{"formula": "Sc3Ru2Co", "sg": "Cmmm", "xc": "AM05", "remark": "doubtful: it includes the strain energy of another functional's geometry", "enthalpy of formation [eV/atom]": -0.41}
{"formula": "orthorhombic Sn2Pd5Ag5", "sg": "Pmmm", "case": "(1+1) SL", "xc": "LDA", "enthalpy of formation [eV/atom]": -0.23}
{"formula": "hexagonal magnesium diboride", "observed": "formation enthalpy = -55.66 kJ/mol (calorimetry)", "xc": "PBEsol", "enthalpy of formation [eV/atom]": -0.14}
{"formula": "monoclinic ZnAlY6Mg4", "sg": "P2/c", "case": "(2+2) SL", "xc": "PBEsol", "enthalpy of formation [eV/atom]": -0.19}